Computed values

## PbCdSeTe (R3m)
DFT (PBE) results
lattice constant a: 4.363 Å
lattice constant c: 21.29 Å
volumetric mass density: 7.467 g/cm^3
mean NN distance: 3.007 Å
separation of the closest pair of atoms: 2.930 Å

## GeSi3 (R3m), neutral Si vacancy (next to 3 Ge and 1 Si), under +1% of biaxial strain in the (0001) plane ({111} on the underlying cubic axes), 52-atom cell
DFT (PBE) results
highest spin moment of any atom: 0.000 Bohr magnetons

## Ge₅Si₃ (No. 156)
r2SCAN meta-GGA results
lattice constant a: 3.935 Å
lattice constant c: 12.90 Å

## copper chromium disulfide (CuCrS₂) (No. 160)
DFT (PBEsol) results
lattice constant a: 3.462 Å
lattice constant c: 18.12 Å
volumetric mass density: 4.756 g/cm^3
mean NN distance: 2.259 Å
separation of the closest pair of atoms: 2.179 Å
expt.: a = 3.48, c = 18.68 Å (layered rhombohedral R3m, powder XRD)

## In₂PAs (No. 1)
r2SCAN meta-GGA results
hole effective mass mh* harmonically averaged over directions: 0.095 m_e

## TaTi (No. 221)
DFT (PBE) results
volumetric mass density: 10.85 g/cm^3
mean NN distance: 2.833 Å
avg. distance from Ta to its 8 NNs: 2.833 Å
avg. distance from Ti to its 8 NNs: 2.833 Å

## CdMgAlGa₃O₈ (No. 160)
DFT (PBEsol) results
average volume per atom: 10.7 Å3/atom

## HfMoO₅(010) surface (No. 8), 7.7 Å film
HSE06@PBE results
IP: 8.15 eV